DFT results

Crystal; Space group; Case; Functional; Remark; Result; observed
CHF3; No. 173; at 8 GPa; r2SCANh; -; theoretical minimum direct band gap 12.22 eV; -
SnI2O3S2; No. 152; -; HSE06+D3(BJ); -; theoretical minimum direct band gap 2.076 eV; -
Ga3InAs3P; No. 160; -; hybrid DFT (HSE06); -; theoretical minimum direct band gap 1.228 eV; -
CH7N7O4; Pc; at 1.5 GPa; DD-r2SCANH; -; theoretical minimum direct band gap 5.715 eV; -
CuAgSc2S3Te; Cm; on the lattice of CuAgAl2S3Te; sX-LDA; -; theoretical minimum direct band gap 1.321 eV; -
ScGa2B3N6; No. 189; lattice parameters set to Ga2AlB3N6 values; M06; -; theoretical minimum direct band gap 3.399 eV; -
Te2SbAsCl2; No. 8; -; rVV10; -; theoretical minimum direct band gap 0.647 eV; -
TaAuBr6; No. 148; -; PBE0; -; theoretical minimum direct band gap 2.419 eV; -
SrPb4Te5; No. 166; -1.6% (0001) biaxial strain; DFT (PBEsol); -; theoretical minimum direct band gap 0.902 eV; -
GeCl2Br2; No. 15; at 6 GPa; GLLB-SC; -; theoretical minimum direct band gap 4.931 eV; -
strontium hexafluoroaurate; No. 115; -; HSE06+D3; -; theoretical minimum direct band gap 4.005 eV; -
C6H16O14; P-1; at 2 GPa; vdW-DF; -; theoretical minimum direct band gap 5.845 eV; -
3R beta-CuCNS; -; -; hybrid DFT (HSE06); -; "theoretical minimum direct band gap 3.798 eV; median of the energy distribution of optical transitions 6.771 eV"; CuCNS (rhombohedral beta-CuCNS, R3m): smallest direct gap = 3.84 eV (film, UV-vis absorption)
ReRa2NaO6; No. 225; -; hybrid DFT (HSE06); -; theoretical minimum direct band gap 3.267 eV; -
Mg2Cd3ZnS6; P2/m; -3% uniaxial strain along [001], other dimensions held; HSE06@PBE; doubtful: the cell's symmetry or starting geometry may have kept it from a lower structure; theoretical minimum direct band gap 1.798 eV; -
carbon disulfide; No. 64; at 3 GPa; HSE06+D3(BJ); -; "theoretical minimum direct band gap 3.195 eV; mh* (harmonic average over directions) 0.773 m₀"; -